Calculated properties

[DFT-HSE06] Mo1 N3 Na3 in Cc: calculated energy gap = 2.5 eV
[DFT-HSE06] Mo7 S16 Tc1 in Amm2: calculated energy gap = 0.7 eV
[DFT-HSE06] Ba2 Ho1 O6 Sb1 in Fm-3m (remark: 4f levels left out): calculated energy gap = 5.7 eV
[DFT-HSE06] Sr2AlNbO6 in Fm-3m: calculated energy gap = 4.5 eV
[DFT-HSE06] Mg1 O10 V4 in P-1: calculated energy gap = 2.5 eV
[DFT-HSE06] Ca2Ge in Pnma: calculated energy gap = 0.7 eV
[DFT-HSE06] BaMg2Sb2 in P-3m1: calculated energy gap = 1.4 eV
[DFT-HSE06] Hf1 Li2 O6 Te1 in R3: calculated energy gap = 5.2 eV [expt.: band gap = 3.98 eV (powder)]